1. MgHgS2 in P-4m2, #115: PBE lowest zone-center optical phonon frequency (negative if imaginary) 53.89 1/cm
2. Sc2InAl2N5 in R-3m, #166, +1.5% biaxial strain parallel to (0001): PBEsol hole conductivity effective mass (directional harmonic mean) 0.613 m0, strain energy per atom 7.105 meV atom⁻¹, mean in-plane stress (negative in compression) 7.397 GPa
3. wurtzite SiGe: PBEsol arithmetic mean of the Voigt and Reuss shear moduli 55.95 GPa, VRH Young's modulus 136.7 GPa, ΔE (vs. P-3m1 phase) 7.61 meV atom⁻¹
4. TaZrN2 in P3m1, #156: optB88-vdW V/N 14.3 Å³/atom
5. Pb2SnSe3 in P-3m1, #164: PBE density 7.270 g/cm3, mean NN distance 3.072 angstrom, lattice constant a 4.360 angstrom, lattice parameter c 10.69 angstrom, average nearest-neighbor distance at the 6-coordinate Se site 3.084 angstrom
6. cubic K2SnCl6 in Fm-3m: PBE (remark: without LO-TO splitting) top zone-centre optical mode 292 1/cm [experimental value: highest zone-centre phonon 322 cm⁻¹ (powder, Raman spectroscopy)]
7. Cd8STe7 in Pmmm: PET-OMAD-S (machine-learned potential) arithmetic mean of the Voigt and Reuss shear moduli 22.36 GPa, VRH Young's modulus 59.14 GPa
8. ZnIn2S4, two-dimensional (2D) nanosheet: PBE (remark: doubtful) WF 6.43 eV
9. HgPdSi2 in Cmcm, #63: optB88-vdW V/N 18.5 Å³/atom
10. 2H-AuAlO2 in P63/mmc: SevenNet-0 (machine-learned potential) heat of formation -1.91 eV/atom
11. HfZrSe4, two-dimensional (2D) nanosheet, biaxial strain ε_∥ = +2.4%: PBE electron affinity (EA) 5.01 eV
12. Sn2GeSiN4 in Cm, #8: vdW-DF conduction-band effective mass 0.29 m0
13. MgZn2O3 in I-4m2, #119, -1.2% biaxial strain parallel to (001): rigid-ion Morse (force field) (remark: without LO-TO splitting) top zone-centre optical mode 670 1/cm
14. Ga2B2N3Sb in Pmm2, #25, at 2 GPa: LDA calculated bandgap energy 0.00 eV
15. CdHgZnS3 in P3m1, #156, -2% biaxial strain parallel to (0001): PET-MAD-S 1.6 (machine-learned potential) lowest zone-center optical phonon frequency (negative if imaginary) 24.41 1/cm
16. LaBiAl2O6 in I-42m, #121, at 1.5 GPa: r2SCAN V/N 10.7 Å³/atom